- orthorhombic CuTlS₂ (space group #33): PBE E_form -0.22 eV atom⁻¹; vs expt.: CuTlS2 (I-42d): formation enthalpy -98.61 kJ/mol (298 K, EMF with liquid electrolyte)
- orthorhombic U₂CeO₇ (space group #44): r²SCAN+U E_form -3.40 eV atom⁻¹
- tetragonal Os₂ThSi₂ (space group #139), treated as non-magnetic: r²SCAN E_form -0.83 eV atom⁻¹
- monoclinic lithium carbonate (space group #5): r²SCAN E_form -1.95 eV atom⁻¹; vs expt.: Li2CO3 (C2/c): formation enthalpy -1215.9 kJ/mol (298 K)
- bronze-phase titanium dioxide: HSE06 E_form -3.21 eV atom⁻¹; vs expt.: TiO2 (tetragonal (γ)): formation enthalpy -944 kJ/mol (298 K)
- trigonal Sn₅GaBa₃H (space group #156): r²SCAN E_form -0.66 eV atom⁻¹
- LiPd3NbTe4 (space group P-43m): PBE E_form -0.43 eV atom⁻¹
- orthorhombic rubidium metavanadate (space group #57): r²SCAN+rVV10 E_form -2.57 eV atom⁻¹
- ZnMn4S5 (space group P3m1): r²SCAN+rVV10 E_form -1.07 eV atom⁻¹
- Cs2PtAs2 (space group Cmme): r²SCAN E_form -0.63 eV atom⁻¹
- Dion–Jacobson layered perovskite Nb₃Ba₂CsO₁₀: r²SCAN E_form -3.05 eV atom⁻¹
- Na2LiAl(BO3)2 (space group P-3m1): r²SCAN E_form -2.56 eV atom⁻¹